Calculated properties

PET-MAD-S 1.6 (machine-learned potential) run on Rh3Ga (P63/mmc) finished: bulk modulus = 222 GPa
DFT-PBEsol run on Mo3VSi4 (Pmmm, orthorhombic) (remark: without LO-TO splitting) finished: highest zone-center phonon frequency = 413 cm⁻¹
DFT (LDA) run on CdPt (P4/mmm, tetragonal) finished: theoretical band gap = 0.00 eV
DFT-r2SCAN run on alpha-B (R-3m), at 10 GPa finished: theoretical band gap = 1.41 eV [measured: B (phase not stated) at ambient pressure: band gap 1.55 eV (298 K)]
r2SCAN-L run on ZrTiPd (P4/nmm) finished: volume = 18.1 Å³ per atom
PET-MAD-S 1.6 (machine-learned potential) run on CdBe4S4Se (R3m, rhombohedral) finished: lowest optical phonon at the zone centre (negative if imaginary) = 42.94 cm⁻¹
DSH run on NaLi3Be2S4 (Cm) finished: theoretical smallest direct gap = 6.042 eV
MS-B86bl run on zinc-blende copper monoxide, under uniaxial strain of +1.2% in the [110] direction finished: density of states within about 0.2 eV of the Fermi level = 1.201 states/eV per atom, mean Fermi velocity = 2.747 10⁵ m/s, energy relative to the unstrained cell = -0.234 meV/atom, uniaxial stress, positive in tension = 0.087 GPa
DFT-r2SCAN run on VRh7 (Fm-3m, cubic) finished: volume = 13.6 Å³ per atom
SevenNet-l3i5 (machine-learned potential) run on Lu2S (P63mc, hexagonal) finished: bulk modulus = 68 GPa
DFT-HSE06 run on ordered Sc0.75Al0.25N (I4/mmm, tetragonal), ε_biax = +0.5% in the (001) plane finished: theoretical band gap = 1.41 eV
r2SCAN+rVV10 run on FeCoNiZnN (Pmmm) (remark: doubtful: the cell and its end members may not have kept one structure) finished: energy of mixing from Fe2NiZnN and Co2NiZnN in the P4/mmm structure = 8.057 meV/atom
rVV10 run on VSnTaS6 (P3m1, trigonal) finished: formation energy = -0.81 eV per atom
DFT-PBEsol run on SnGe4C (I-4m2, tetragonal) finished: density of states within about 0.2 eV of the Fermi level = 0.252 states/eV per atom
RS-DDH run on scheelite-type CaMoO4 (I41/a) finished: theoretical band gap = 5.80 eV [measured: band gap 3.87 eV (powder, optical band gap)]
PBEsol+DMFT run on PdNi5 (Cmmm) finished: largest lasting moment of a d shell in the paramagnet = 0.436 μB, largest instantaneous moment of a d shell = 1.045 μB, mass enhancement of the quasiparticles = 2.527
DFT-PBEsol run on GeSi7 (P3m1) finished: volume = 20.3 Å³ per atom
SG4 run on BaNiSn3 (I4mm, tetragonal), ε_biax = -1% in the (001) plane finished: volume = 24.4 Å³ per atom
PET-MAD-S 1.6 (machine-learned potential) run on BaCu3B2 (P6/mmm, hexagonal) finished: bulk modulus = 112 GPa
SevenNet-l3i5 (machine-learned potential) run on CdSiTeO6 (P312, trigonal) finished: elastic constant C44 = 33.57 GPa, Poisson's ratio (Hill average) = 0.305, longitudinal speed of sound in a polycrystal = 5.817 km/s, transverse speed of sound in a polycrystal = 3.084 km/s, elastic Debye temperature = 449.4 K
DFT-r2SCAN run on MoAgCu2 (Pmm2, orthorhombic) finished: volume = 14.1 Å³ per atom
DFT-PBEsol run on dilithium peroxide (LiO) (C2/m, monoclinic), at p = 3 GPa finished: longest distance from Li to its first shell of neighbours = 2.015 Å, change in volume = -3.824 %
DFT-r2SCAN run on Cs2MgIBr3 (Immm, orthorhombic) finished: density = 3.874 g/cm³, mean distance to the nearest neighbour = 2.988 Å, lattice constant a = 5.442 Å, lattice constant b = 5.791 Å, lattice constant c = 17.87 Å, mean distance from Br to its nearest neighbour = 2.694 Å
DFT-HSE06 run on ZnNiO2 (Pmmm, orthorhombic) finished: net magnetic moment = 0.00 μB per atom